When SnGeS$_2$ [R$\bar{3}$m] is calculated with WC (remark: without LO-TO splitting), the highest phonon wavenumber at q = 0 (without LO–TO splitting) is 232 1/cm.
When Ge7Si5 [P3m1] (+1.5% biaxial strain in the (10-10) plane) is calculated with DFT-r2SCAN, the volume per atom is 22.1 A^3/atom.
We ran GFN1-xTB (tight binding) on PtCu$_6$ [R$\bar{3}$m] (-2% biaxial strain parallel to (0001)) and found that its volume per atom is 14.3 A^3/atom.
We ran DFT-PBEsol on Ni$_3$Cu$_5$ [Cm] (remark: doubtful) and found that its mean density of states in a window of roughly ±0.2 eV centred on E$_F$ is 0.771 states/eV per atom.
When NbWTi₂O₈ [Immm, orthorhombic] (uniaxial [100] strain of +1.5%) is calculated with vdW-DF-cx, the mean density of states in a window of roughly ±0.4 eV centred on E$_F$ is 0.544 states/eV per atom, the strain energy per atom is 2.208 meV per atom and the uniaxial tensile stress (negative in compression) is 3.865 GPa.
When YNi2B2C [I4/mmm] is calculated with rSCAN, the mean density of states in a window of roughly ±0.2 eV centred on E$_F$ is 0.444 states/eV per atom.
We ran EAM (force field) on PtCu$_2$Al$_2$ [R3m] (remark: doubtful: it relaxed to a cell whose proportions differ from the given one's by over 8%) and found that its volume per atom is 14.1 A^3/atom.
When a two-dimensional crystal of Sb$_4$Se$_3$Te$_3$ (biaxial in-plane strain ε = +1.5%) is calculated with HSE06@PBE (remark: doubtful), the ionization energy is 5.25 eV.
We ran PBE+D3(BJ) on Hf$_2$ZrS$_6$ [C2/m] ((001) biaxial strain, ε$_∥$ = -4.5%, ε$_⊥$ = 0) and found that its calculated minimum direct energy gap is 0.384 eV.
We ran DFT (LDA) on Mo3InTe3 [P63/m] and found that its C$_{44}$ is 32.66 GPa, its ν (Hill average) is 0.249, its isotropic aggregate V$_P$ is 3.274 km/s, its transverse wave speed c$_T$ in a polycrystalline solid is 1.893 km/s and its elastic-constant Debye temperature T$_D$ is 217.4 K.
We ran MACE-MPA-0 (machine-learned potential) on Al$_2$SeS [P$\bar{3}$m1] (remark: doubtful: it includes the strain energy of another functional's geometry) and found that its ΔE$_f$ is -0.75 eV/atom.
We ran DFT-PBE on PbCaZr$_2$O$_6$ [P4/mmm] (remark: doubtful) and found that its m$_h$* (harmonic average over directions) is 1.627 m0.
We ran AM05 on VNbO$_4$ [Cm] and found that its mean density of states in a window of roughly ±0.4 eV centred on E$_F$ is 0.329 states/eV per atom, its spin polarisation in the vicinity of the Fermi level is 51.49 % and its largest local magnetic moment (spin contribution) is 1.617 μB.
When YGa2AlN4 [Pm] is calculated with PBE0@PBE, the calculated minimum direct energy gap is 4.077 eV.
When In$_2$Sb$_2$PAs$_3$ [Pmm2] is calculated with SevenNet-l3i5 (machine-learned potential), the lowest ω$_{opt}$(Γ) (< 0 if imaginary) is -161.1 1/cm.
We ran PBE+U on Ca2GdBiO6 [Fm-3m] and found that its unit cell dimension a is 8.598 Å.
We ran DFT-PBEsol on SrCa [P4/mmm] and found that its ρ$_{calc}$ is 2.301 g/cm3, its nearest-neighbor distance averaged over all atoms is 4.005 Å, its unit cell dimension a is 4.005 Å, its cell parameter along the c axis is 5.746 Å and its mean distance between the calcium site and the 8 closest atoms is 4.020 Å.
When TaW [Cmmm] (-3.6% biaxial strain parallel to (100)) is calculated with CHGNet 0.3.0 (machine-learned potential), the volume per atom is 16.9 A^3/atom.
When B$_2$NSb [P$\bar{4}$m2] is calculated with WC, the ΔE$_f$ is 0.57 eV/atom.
We ran MACE-MPA-0 (machine-learned potential) on HfCo$_3$Al$_2$ [P6/mmm] and found that its volume per atom is 13.6 A^3/atom.
When rhombohedral indium monoselenide is calculated with PET-OMAD-S+D3(BJ) (machine-learned potential) (remark: without LO-TO splitting), the highest phonon wavenumber at q = 0 (without LO–TO splitting) is 228 1/cm. Experimentally, it has a highest zone-centre phonon of 227 cm⁻¹ (gamma (layered), Raman).
We ran DFT-PBEsol on HgBe5Te6 [Cm] and found that its bulk modulus K is 57 GPa.
We ran PET-OMAD-S (machine-learned potential) on AgCuAs₂S₂ [Pmc2₁, orthorhombic] (uniaxial [100] strain of -0.8%) and found that its volume per atom is 20.7 A^3/atom.
When Ga$_2$Al$_2$GeO$_8$ [C2/m] (-2.4% uniaxial deformation along [001]) is calculated with DFT-PBE, the m$_h$* (harmonic average over directions) is 3.663 m0, the strain energy per atom is 4.566 meV per atom and the uniaxial tensile stress (negative in compression) is -5.403 GPa.